Calculated properties

Calculations on AlInO6Sc2 (R3, no. 146) (+1.5% isotropic strain within the (0001) plane) with DFT-PBE (remark: doubtful: it includes the strain energy of another functional's geometry) yield an E_strain of -10.46 meV/atom. Calculations on HfNTi (Cmmm, no. 65) with LAK yield a density of states within about 0.2 eV of the Fermi energy of 0.409 states/eV per atom. With PET-MAD-S 1.6 (machine-learned potential), we obtain for Bi2Mg4O9 (P-3c1, no. 165) a bulk modulus B of 141 GPa. Calculations on SnSiO4 (P-6m2) with DFT-PBEsol (remark: doubtful) yield a reciprocal of the direction-averaged inverse hole effective mass of 4.950 m_e. With SevenNet-l3i5 (machine-learned potential), we obtain for NbO4Ti (P-4m2, no. 115) a frequency of the lowest Γ-point optical mode (negative values denote imaginary frequencies) of 15.84 cm⁻¹. With PBE+D3(BJ), we obtain for MgSn3O4 (P4mm) (at 2 GPa) a theoretical energy gap of 0.6 eV. Calculations on ClHOTi (Pmm2, no. 25) (-1.6% isotropic strain within the (001) plane) with MACE-MPA-0 (machine-learned potential) yield a volume per atom of 12 Å^3/atom. With DFT-PBEsol, we obtain for FeNi3Pt2 (P4/mmm, no. 123) a density of states within about 0.2 eV of the Fermi energy of 1.289 states/eV per atom, a near-E_F spin polarization of -53.08 % and a largest single-site spin moment (m_max) of 2.742 μB. Calculations on GdLiSe2 (R-3m, no. 166) with PW91 yield a largest single-site spin moment (m_max) of 6.921 μB. With PET-OMAD-S (machine-learned potential), we obtain for CHf3N2 (P2/m, no. 10) a bulk modulus B of 252 GPa. With DFT-PBEsol, we obtain for C6Ta4VW (P3m1, no. 156) (lattice parameters set to Ta4WZrC6 values) a density of states within about 0.4 eV of the Fermi energy of 0.413 states/eV per atom. With DFT (LDA), we obtain for CCr2N (P4/mmm, no. 123) (pressure: 8 GPa) a density of states within about 0.2 eV of the Fermi energy of 1.086 states/eV per atom, an avg. Fermi velocity v_F of 2.334 10⁵ m/s, a near-E_F spin polarization of 34.34 % and a largest single-site spin moment (m_max) of 1.224 μB. Calculations on LaYTaNbO8 (P2) (+1.5% biaxial strain in the (001) plane) with DFT-PBEsol yield a reciprocal of the direction-averaged inverse hole effective mass of 1.808 m_e, an E_strain of 3.869 meV/atom and an average in-plane stress (tensile positive) of 3.414 GPa. Calculations on MnNiO2 (P3m1, no. 156) with SevenNet-0 (machine-learned potential) yield a volume per atom of 10 Å^3/atom. With PET-OMAD-S (machine-learned potential), we obtain for MoSe9W2 (Cmmm, no. 65) a frequency of the lowest Γ-point optical mode (negative values denote imaginary frequencies) of -101.6 cm⁻¹. With HSE06@PBE, we obtain for Al3GaO6 (R3, no. 146) (+2.4% isotropic strain within the (0001) plane) a theoretical energy gap of 5.7 eV. Measurements on Al3GaO6 (alloy, R-3c) find a band gap of 7.88 eV (film, XPS energy-loss onset). Calculations on Si4TaTi (Amm2, no. 38) (+0.75% isotropic strain within the (001) plane) with DFT (LDA) yield a density of states within about 0.2 eV of the Fermi energy of 0.419 states/eV per atom, an E_strain of 1.711 meV/atom and an average in-plane stress (tensile positive) of 2.501 GPa. With DFT-PBEsol, we obtain for TaW2CN2 (P3m1) a theoretical energy gap of 0.0 eV. With PET-MAD-S 1.6 (machine-learned potential), we obtain for cubic SrTiO3 (Pm-3m) (+0.75% biaxial strain in the (001) plane) a volume per atom of 12 Å^3/atom. In the lab, unstrained SrTiO3 (Pm-3m) shows a volume of 11.91 Å³/atom (diffraction). With vdW-DF-C09, we obtain for GaInN2 (P3m1, no. 156) (pressure: 8 GPa) a frequency of the lowest Γ-point optical mode (negative values denote imaginary frequencies) of 95.72 cm⁻¹. Calculations on CoGe2Ir (P2_1, no. 4) with DFT-PBEsol yield a lattice constant a of 4.735 Å, a cell length b of 4.736 Å, a c lattice constant of 4.787 Å, a calculated density of 12.26 g/cc, an average distance from each atom to its closest neighbor of 2.381 Å and a β (conventional cell) of 90.38 °. With MACE-MPA-0 (machine-learned potential), we obtain for AuNiBi2 (P-3m1) (remark: without LO-TO splitting) a highest-frequency Γ mode without LO–TO splitting of 161 cm⁻¹. With DFT-PBEsol, we obtain for AlAs6Sb5 (P-4m2, no. 115) (pressure: 6 GPa) a density of states within about 0.4 eV of the Fermi energy of 0.378 states/eV per atom. With DFT-PBE, we obtain for Al2BiLaO6 (P4/nbm, no. 125) an average electron effective mass of 0.61 m_e.